Q: What does HSE06 hybrid DFT give for La₂ScTiO₆ (010) (P2₁/c, #14) (5.7 Å thick film)?
A: The calculated band-gap energy is 1.65 eV.

Q: What does DFT (PBEsol) give for the (001) surface of RuPS (P21/c) (5.4 Å film)?
A: The average nearest-neighbor distance is 2.198 Å, the film thickness (nucleus to nucleus) is 3.544 Å and the shortest interatomic contact is 2.180 Å.

Q: What does DFT (PBEsol) give for the (11-20) surface of Nb2SC MAX phase (P63/mmc) (4.9 Å film)?
A: The workfunction is 3.94 eV.

Task: estimate the HISS result for a nanosheet of InGaSe₂ (Pmm2, #25) (layer count 2).
Answer: IP 6.36 eV

Q: What does BEEF-vdW give for As substituting for S (site 3 of 3) in Ta4MoS3Se7 (Cm) (1 in 9)?
A: The mean density of states in a window of roughly ±0.4 eV centred on EF is 0.553 states/eV per atom.

Q: What does HSE06 hybrid DFT give for the (010) surface of Sn3Ge2Si (Cm) (4.3 Å film, hydrogen-capped) (remark: doubtful: this k-mesh is coarse for a metal)?
A: The conduction band minimum below the vacuum level is 2.87 eV.

Task: estimate the PET-MAD-S 1.6 (machine-learned potential) result for neutral Nb on the Ru site in RuNbO₄ (R-3m, #166) (relative to the pure elements, supercell of 24 atoms).
Answer: defect formation enthalpy ΔHf -4.57 eV

Q: What does WC give for HfTi₂V₂N₅ (I4/mmm, #139)?
A: The mean density of states in a window of roughly ±0.2 eV centred on EF is 0.555 states/eV per atom.

Task: estimate the r²SCAN+D3(BJ) result for V2Sn2S5Se3 (Pm).
Answer: cell length a 6.358 Å, lattice parameter b 3.512 Å and unit-cell edge length c 11.63 Å

Q: What does r2SCAN meta-GGA give for a substitutional In impurity at the Hg site in SrHgO₂ (R-3m, #166) (substituted fraction x = 1/7)?
A: The net spin magnetic moment per cell is 1 Bohr magnetons and the largest local magnetic moment (spin contribution) is 0.202 Bohr magnetons.

Q: What does AM05 give for a neutral Ar interstitial defect in AuSb (Fm-3m, #225) (simulation box of 32 atoms) (remark: doubtful: the cells may differ in a second way, such as a distortion that only some of them made, so their differences needn't come from the stated change)?
A: The mean density of states in a window of roughly ±0.4 eV centred on EF is 0.381 states/eV per atom.

Task: estimate the HSE06 hybrid DFT result for Sb substituting for S (site 1 of 3) in Ba2HgS3 (Pnma) (1 in 24).
Answer: cell length a 9.025 Å, lattice parameter b 4.384 Å, unit-cell edge length c 17.42 Å, avg. dopant–NN distance (2 neighbors) 2.708 Å and relative change in volume per atom 1.341 %

Task: estimate the HSE06 hybrid DFT result for neutral Sn on the Au site in AuCuNi₃Sn₂ (P1, #1) (simulation box of 35 atoms).
Answer: mean density of states in a window of roughly ±0.4 eV centred on EF 0.424 states/eV per atom

Task: estimate the DFT (PBEsol) result for a thin (001)-oriented layer of Ba₂Sr₂Zn (approximately 13 Å thick, indexed in the ordered unit cell, with La on the outermost Sr sites).
Answer: workfunction 2.80 eV

Q: What does DFT (PBEsol) give for the (001) surface of ScIrGa (Pnma) (11.2 Å film)?
A: The workfunction is 4.54 eV.

Task: estimate the HSE06 hybrid DFT result for SrZnO₂ (100) (Pnma, #62) (8.7 Å thick film) (remark: doubtful: the cells may differ in a second way, such as a distortion that only some of them made, so their differences needn't come from the stated change).
Answer: calculated direct band gap 2.781 eV
As measured, SrZnO2 (Pnma) has a band gap of 3.95 eV (nanostructure, optical absorption edge).

Task: estimate the HSE06 hybrid DFT result for a substitutional Bi impurity at the Pb site in Tl₂Pb₂Se₃ (P-1, #2) (substituted fraction x = 1/8).
Answer: calculated largest eigenvalue gap in the neighborhood of the Fermi level 0.374 eV and calculated energy gap between occupied and unoccupied states 0.000 eV

Task: estimate the rev-vdW-DF2 result for SrHfPt (P4/nmm, #129) (remark: doubtful: it includes the strain energy of another functional's geometry).
Answer: formation energy -0.74 eV atom⁻¹

Task: estimate the r2SCAN meta-GGA result for Pt₂Cu (Pnma, #62).
Answer: formation energy -0.13 eV atom⁻¹

Task: estimate the vdW-DF2 result for Pt₂PdB (Cmcm, #63).
Answer: mean density of states in a window of roughly ±0.2 eV centred on EF 0.450 states/eV per atom

Task: estimate the r2SCAN meta-GGA result for Ba4Pd5Rh3Cd4 (Cm).
Answer: Pd–neighbour distance averaged over the 10 closest atoms 3.034 Å and Rh–neighbour distance averaged over the 10 closest atoms 3.029 Å

Q: What does r2SCAN meta-GGA give for a substitutional Co impurity at the Ru site in Ru₂PtGa₃ (P4/mmm, #123) (substituted fraction x = 1/8) (remark: doubtful)?
A: The substitutional energy is 0.51 eV.

Q: What does DFT-LDA give for neutral Mg on the Zn site (3-fold site) in MgScZn₃ (P2₁/m, #11) (simulation box of 40 atoms)?
A: The mean density of states in a window of roughly ±0.4 eV centred on EF is 0.526 states/eV per atom.

Task: estimate the r²SCAN+D3(BJ) result for a substitutional Zr impurity at the Ti site (site 1 of 2) in hexagonal BaTiO₃ (P6₃/mmc, #194) (substituted fraction x = 1/6).
Answer: calculated largest eigenvalue gap in the neighborhood of the Fermi level 2.371 eV and calculated energy gap between occupied and unoccupied states 2.371 eV
Experiment gives undoped BaTiO3 (tetragonal, P4mm) a band gap of 3.3 eV.

Task: estimate the r2SCAN meta-GGA result for Hf₅Ga₂C₃ (C2/m, #12).
Answer: cell length a 5.693 Å, lattice parameter b 3.287 Å and unit-cell edge length c 16.67 Å

Task: estimate the rVV10 result for TiCr₂Te₆ (C2/m, #12).
Answer: mean atomic volume 27.1 Å³/atom

Q: What does AM05 give for ZrNbIr10 (C2/m) (remark: doubtful: it includes the strain energy of another functional's geometry)?
A: The formation energy is -0.39 eV atom⁻¹.

Q: What does r2SCAN meta-GGA give for Mg3Lu4Co2 (P2/m)?
A: The mean density of states in a window of roughly ±0.4 eV centred on EF is 0.783 states/eV per atom.

Task: estimate the vdW-DF result for a sheet of In7GaSe8 (R3m) (2 layers).
Answer: energy of cleavage 0.24 J m-2

Q: What does r2SCAN meta-GGA give for Al₂SiS (I-42d, #122)?
A: The me* is 0.34 m0.

Task: estimate the DFT (PBEsol) result for La₂IrPd (110) (Fm-3m, #225) (7.6 Å thick film).
Answer: surface energy γ 0.96 J m-2

Q: What does HSE06 hybrid DFT give for LaYAuZn (110) (P4mm, #99) (10.2 Å thick film) (remark: doubtful: it includes the strain energy of another functional's geometry)?
A: The surface energy γ is 0.92 J m-2.